Calculated properties

According to PBEsol, LiSbTe₂ (space group P3̄m1) (-2% uniaxial strain along [0001]) has an a of 4.285 Å, a unit-cell edge length c of 6.830 Å, a mass density of 5.869 g cm⁻³, a nearest-neighbor distance averaged over all atoms of 2.977 Å, a shortest Sb nearest-neighbour distance of 3.068 Å and a distance from Sb to its farthest first-shell neighbor of 3.068 Å.

According to PET-OMat-S (machine-learned potential), MoB₂ (space group P6₃/mmc) (remark: without LO-TO splitting) has a highest-frequency Γ mode without LO–TO splitting of 900 cm⁻¹.

According to PBE, cubic perovskite CaZrO₃ has a computed electronic band gap of 3.32 eV.

At the PET-OMat-S (machine-learned potential) level, InBN₂ (space group R3̄m) shows a mean atomic volume of 9.1 Å3/atom.

According to PBEsol, L12 PdCu₃ (space group Pm3̄m) (+1% biaxial strain in the (111) plane) has a mean atomic volume of 12.3 Å3/atom. When unstrained PdCu3 (Pm-3m) is measured, the volume is 12.56 Å³/atom (diffraction).

According to PBEsol, CoNi3Si8 (space group Cmmm) (-0.8% uniaxial strain along [010]) has an a of 7.594 Å, a unit cell dimension b of 10.61 Å, a unit-cell edge length c of 3.800 Å, a mass density of 4.985 g cm⁻³, a nearest-neighbor distance averaged over all atoms of 2.300 Å and a shortest Ni nearest-neighbour distance of 2.310 Å.

According to r2SCAN, Fe₄SeTe₃ (space group P6̄m2) has a net spin moment of 1.12 μB per atom.

According to PBEsol, Ga₂NP (space group R3m) (-0.8% uniaxial strain along [0001]) has a DOS within ~0.2 eV of EF of 0.074 states/eV per atom, a ΔE vs. the undeformed cell of 0.709 meV atom⁻¹ and a uniaxial stress (+ tensile, − compressive) of -1.794 GPa.